Computed values

β-tin-type InSb; PBE; density 6.933 g/cm^3; average distance from each atom to its closest neighbor 3.089 Å; lattice parameter a 5.971 Å; unit-cell edge length c 3.179 Å; minimum distance from In to any other atom 3.089 Å; vs lab value: InSb (cubic -43m, F-43m): density 5770 kg/m³, or 5.77 g/cm³
KCuNiF5 (Imma); r²SCAN; magnetic moment 0.12 Bohr magnetons per atom
Ni6BSi2 (P-62m); SevenNet-l3i5 (machine-learned potential); formation energy -0.50 eV per atom
Al5BN6 (R3, no. 146); PBEsol; volume per atom 9.7 Å³/atom
baddeleyite (O2Zr), (001) biaxial strain, ε = -3%; PET-MAD-S 1.6 (machine-learned potential); E(ε) − E(0) 25.53 meV atom⁻¹; mean in-plane normal stress in the tension-positive convention -11.64 GPa
ordered Ti0.5Zr0.5S2 (P3m1, no. 156), uniaxial strain ∥ [11-20]: -1.5%; GW (G0W0@PBE); calculated bandgap energy 0.86 eV
AlCaGaSe4 (I-4, no. 82); PBEsol; density 4.215 g/cm^3; average distance from each atom to its closest neighbor 2.471 Å; lattice parameter a 6.581 Å; unit-cell edge length c 8.234 Å; avg. NN distance at the Ca site (4 neighbors) 2.949 Å
Ga4N6ScY (Cm, no. 8), (100) biaxial strain, ε = -1.6%; B3LYP; calculated bandgap energy 4.38 eV
GaY2N3 (P3m1); PBEsol; electron band mass 0.20 m_0
TaNbCo6 (P-6m2), -1.2% uniaxial strain along [0001]; PBEsol; average lateral strain 0.304 %
LaPbAlNbO6 (P4/nmm); r²SCAN; volume per atom 12.2 Å³/atom
N2OSi2 (Cmc21, no. 36); PBEsol; lowest optical phonon frequency at Γ (imaginary shown as negative) 175.4 cm⁻¹; ε_∞ (isotropic average) 3.392; orientationally averaged refractive index in the long-wavelength limit 1.842; vs lab value: refractive index 1.855 (at 589 nm, middle principal value)
body-centered cubic Ni; LDA; magnetic moment 0.35 Bohr magnetons per atom; vs lab value: Ni (bcc, Im-3m): saturation moment per atom 0.52 μB (film, grown on GaAs(100), thickness up to 3.5 nm)
CGe5Si6 (Cm, no. 8), shear strain of +5.4% between the [001] and [010] directions; r²SCAN; E(ε) − E(0) 13.53 meV atom⁻¹; σ_shear 4.210 GPa
F3LiMn (P213, no. 198); PBEsol (remark: not the ground state); lattice parameter a 6.094 Å; density 3.489 g/cm^3; average distance from each atom to its closest neighbor 1.961 Å
Sn3Ge13 (P3m1); PBEsol (remark: doubtful: it includes the strain energy of another functional's geometry); formation energy 0.05 eV per atom
α-rhombohedral B; HSE06; calculated bandgap energy 2.11 eV; vs lab value: B (β, R-3m): band gap 1.53 eV (direct)
Bi2S3, sheet, in-plane ε_xx = ε_yy = +2%; PBEsol+D3(BJ); electron affinity χ 4.56 eV
GeO4Ti (Cmmm, no. 65); PBE (remark: doubtful); ε_∞ (isotropic average) 6.028; orientationally averaged refractive index in the long-wavelength limit 2.455
NbO6Sr2Ti (P4/mmm, no. 123), (001) biaxial strain, ε = -1%; PBE; DOS within ~0.2 eV of E_F 0.199 states/eV per atom; E(ε) − E(0) 3.340 meV atom⁻¹; mean in-plane normal stress in the tension-positive convention -3.919 GPa
SnO (Pmn21); SevenNet-0 (machine-learned potential) (remark: doubtful: it includes the strain energy of another functional's geometry); ΔE relative to Cmc21 -36.50 meV atom⁻¹
CuAlSn2O6 (R3); MACE-MPA-0 (machine-learned potential); c44 54.47 GPa; ν (Hill average) 0.327; v_L (polycrystal) 6.362 km/s; isotropic aggregate V_S 3.226 km/s; elastic Debye temperature θ_D 479.6 K
BrSbZn2 (P3m1, no. 156), keeping the Zn2AsBr lattice; PBE+D3(BJ) (remark: doubtful); mean magnitude of the group velocity on the Fermi surface 4.722 10⁵ m/s
Al (Im-3m, no. 229); PBEsol; DOS within ~0.2 eV of E_F 0.416 states/eV per atom; mean magnitude of the group velocity on the Fermi surface 16.36 10⁵ m/s